rubidium hexafluororuthenate(V) [R-3m] | r2SCAN (remark: without LO-TO splitting) | highest phonon wavenumber at q = 0 (without LO–TO splitting): 654 cm^-1
AgTi4 [I4/mmm] | EAM (force field) (remark: without LO-TO splitting) | highest phonon wavenumber at q = 0 (without LO–TO splitting): 270 cm^-1
Al-Tl-Bi compound AlTlBi₂ [I-42d] | SevenNet-0 (machine-learned potential) (remark: without LO-TO splitting) | highest phonon wavenumber at q = 0 (without LO–TO splitting): 233 cm^-1
Ti2Rh2Co3Ni [Fmmm], -1.2% uniaxial strain along [001] | PET-MAD-S 1.6 (machine-learned potential) (remark: without LO-TO splitting) | highest phonon wavenumber at q = 0 (without LO–TO splitting): 298 cm^-1
ZrAg₂KCsS₄ [P2], +2.4% (010) biaxial strain, out-of-plane dimension fixed | PBEsol (remark: without LO-TO splitting) | highest phonon wavenumber at q = 0 (without LO–TO splitting): 368 cm^-1
ordered GaAs₀.₂Sb₀.₈ [I-4m2] | PET-OMAD-S (machine-learned potential) (remark: without LO-TO splitting) | highest phonon wavenumber at q = 0 (without LO–TO splitting): 236 cm^-1
Ba-Cu-Ni compound BaCu₂Ni [R3m] | HSE06 (remark: without LO-TO splitting) | highest phonon wavenumber at q = 0 (without LO–TO splitting): 217 cm^-1
Cd₃MgOTe₃ [Pm] | r2SCAN (remark: without LO-TO splitting) | highest phonon wavenumber at q = 0 (without LO–TO splitting): 496 cm^-1
yttrium scandium gallium carbide (YSc₂GaC) [P4/mmm] | SevenNet-l3i5 (machine-learned potential) (remark: without LO-TO splitting) | highest phonon wavenumber at q = 0 (without LO–TO splitting): 440 cm^-1
calcium peroxide [Cmcm] | MACE-MPA-0+D3(BJ) (machine-learned potential) (remark: without LO-TO splitting) | highest phonon wavenumber at q = 0 (without LO–TO splitting): 851 cm^-1
strontium thioaluminate [I422] | LDA (remark: without LO-TO splitting) | highest phonon wavenumber at q = 0 (without LO–TO splitting): 513 cm^-1
rocksalt zinc(II) oxide | HSE06 (remark: without LO-TO splitting) | highest phonon wavenumber at q = 0 (without LO–TO splitting): 236 cm^-1 [experiment: ZnO (P63mc): highest zone-centre phonon 551.7 cm⁻¹ (single crystal, 10 K, inelastic neutron scattering)]
RaSr2Se3 [P-3m1], +1% biaxial strain in the (11-20) plane | PBEsol (remark: without LO-TO splitting) | highest phonon wavenumber at q = 0 (without LO–TO splitting): 174 cm^-1
lutetium titanium oxide (Lu₂TiO₅) [C2/c] | r2SCAN (remark: without LO-TO splitting) | highest phonon wavenumber at q = 0 (without LO–TO splitting): 719 cm^-1
B₇N₄As₃ [I-4m2] | PBEsol (remark: without LO-TO splitting) | highest phonon wavenumber at q = 0 (without LO–TO splitting): 985 cm^-1
epsilon-InAu₃, biaxially strained by +1.5% in the (001) plane | PBEsol (remark: without LO-TO splitting) | highest phonon wavenumber at q = 0 (without LO–TO splitting): 150 cm^-1
HfZr₂C₂N [P-3m1] | PBEsol (remark: without LO-TO splitting) | highest phonon wavenumber at q = 0 (without LO–TO splitting): 643 cm^-1
PdGe [P213], on the lattice of NiGe | PBEsol (remark: without LO-TO splitting) | highest phonon wavenumber at q = 0 (without LO–TO splitting): 294 cm^-1
strontium selenide (SrSe₂) [C2/c] | PBEsol (remark: without LO-TO splitting) | highest phonon wavenumber at q = 0 (without LO–TO splitting): 218 cm^-1
VAgLiKTe₄ [I-4] | PBEsol (remark: without LO-TO splitting) | highest phonon wavenumber at q = 0 (without LO–TO splitting): 294 cm^-1
Al₃GaAs₃Sb [Cm], -1.5% (100) biaxial strain, out-of-plane dimension fixed | HSE06 (remark: without LO-TO splitting) | highest phonon wavenumber at q = 0 (without LO–TO splitting): 374 cm^-1
Y2Rh3Al [R-3m] | PET-OMat-S (machine-learned potential) (remark: without LO-TO splitting) | highest phonon wavenumber at q = 0 (without LO–TO splitting): 359 cm^-1
Ti-Ir-Co-Al compound TiIrCoAl [F-43m] | PET-OMat-S (machine-learned potential) (remark: without LO-TO splitting) | highest phonon wavenumber at q = 0 (without LO–TO splitting): 316 cm^-1
Pd-In compound Pd₅In [P4/mmm] | PET-OMAD-S (machine-learned potential) (remark: without LO-TO splitting) | highest phonon wavenumber at q = 0 (without LO–TO splitting): 197 cm^-1
Ca-La-Cu compound CaLa₂Cu [P4mm] | PBEsol (remark: without LO-TO splitting) | highest phonon wavenumber at q = 0 (without LO–TO splitting): 157 cm^-1
lithium copper gallium oxide (LiCuGa₂O₄) [P-6m2] | HSE06 (remark: without LO-TO splitting) | highest phonon wavenumber at q = 0 (without LO–TO splitting): 918 cm^-1
NiCuGe₃O₈ [Cm], biaxially strained by -2.25% in the (100) plane | PBEsol (remark: without LO-TO splitting) | highest phonon wavenumber at q = 0 (without LO–TO splitting): 727 cm^-1
SbN₉ [R-3], under 6 GPa | rVV10 (remark: without LO-TO splitting) | highest phonon wavenumber at q = 0 (without LO–TO splitting): 2133 cm^-1
CuAu₂SbSe₄ [I-42m], under 2 GPa | PBEsol (remark: without LO-TO splitting) | highest phonon wavenumber at q = 0 (without LO–TO splitting): 214 cm^-1
Cd₃BeS₂Se₂ [R3m], biaxially strained by +1% in the (10-10) plane | PBEsol (remark: without LO-TO splitting) | highest phonon wavenumber at q = 0 (without LO–TO splitting): 579 cm^-1
cadmium strontium bromide (Cd₂SrBr₆) [P-62m] | PBEsol (remark: without LO-TO splitting) | highest phonon wavenumber at q = 0 (without LO–TO splitting): 162 cm^-1
LaHS₂ [P2₁/m], -3% axial strain in the [100] direction | r2SCAN (remark: without LO-TO splitting) | highest phonon wavenumber at q = 0 (without LO–TO splitting): 2676 cm^-1